Formula	Symmetry	System	lab value	Theory	Remark	Top optical phonon [cm-1]
GaTh2	I4/mcm	-	-	PBEsol	without LO-TO splitting	165
Co9MoTa2	R3m	-	-	EAM (force field)	without LO-TO splitting	296
AlB2-type scandium diboride	-	-1% uniaxial strain along [11-20]	-	SevenNet-l3i5 (machine-learned potential)	without LO-TO splitting	599
NiIrSi2	P4mm	-	-	PET-OMat-S (machine-learned potential)	without LO-TO splitting	394
NbTaLi2O6	P4mm	-	-	PBE	without LO-TO splitting	925
GaInN2	P3m1	-	-	GFN1-xTB (tight binding)	without LO-TO splitting	466
sodium tetrafluoroantimonate (NaSbF4)	R-3m	-	-	LDA	without LO-TO splitting	444
mercury peroxide (HgO2)	Pa-3	-	-	PBE+D3(BJ)	without LO-TO splitting	751
tetragonal lead titanium oxide	P4mm	-	highest zone-centre phonon = 794 cm⁻¹ (tetragonal, single crystal, A1(LO3) mode, Raman)	PBEsol	without LO-TO splitting	654
aluminum nitride (AlN)	-	-	AlN (F-43m): highest zone-centre phonon = 646 cm⁻¹ (film, infrared spectroscopic ellipsometry)	PBEsol	without LO-TO splitting	715
ZnHgMgTe3	P3m1	-1.5% biaxial strain in the (0001) plane	-	MACE-MPA-0 (machine-learned potential)	without LO-TO splitting	250
WVN2	P-3m1	-	-	MACE-MPA-0 (machine-learned potential)	without LO-TO splitting	525
indium(III) phosphide (InP)	-	+1.6% uniaxial strain along [001]	unstrained InP (zinc blende (B3), F-43m): highest zone-centre phonon = 306.9 cm⁻¹ (confocal micro-Raman)	PBE+D3(BJ)	without LO-TO splitting	296
CrCdSeTe	R3m	-	-	PET-OMat-S (machine-learned potential)	without LO-TO splitting	185
Hg2SSe	P-4m2	-	-	r2SCAN	without LO-TO splitting	224
ZnO	F-43m	-	ZnO (P63mc): highest zone-centre phonon = 551.7 cm⁻¹ (single crystal, 10 K, inelastic neutron scattering)	LDA+U	without LO-TO splitting	426